First-principles data

alpha-BiB3O6 in C2 (on the r2SCAN structure) was studied in r2SCAN with independent particles and G0W0's gap, where its electronic permittivity equals 3.05. In the lab, it shows an electronic permittivity of 3.3 (monoclinic, single crystal, along c, 300 K, polarized IR reflectivity).
hexagonal CaTa4O11 in P6_322 was studied in RPBE, where its electronic permittivity equals 5.14.
chalcopyrite CdSnP2 (geometry from r2SCAN plus rVV10 nonlocal correlation) was studied in DFT-PBEsol (remark: on the structure from r²SCAN+rVV10), where its electronic permittivity equals 13.2. Measurements on it find an electronic permittivity of 10 (chalcopyrite).
orthorhombic BaHo2ZnO5 in Pnma was studied in DFT-PBEsol, where its electronic permittivity equals 4.62.